Benchmark for C10H20MnO12 (P-1)

### Volume
| source | value | notes |
|---|---|---|
| r2SCAN+U+rVV10 | 8.45 Å³/atom | calculated |
| lab | 8.99 Å³/atom | 293 K, diffraction |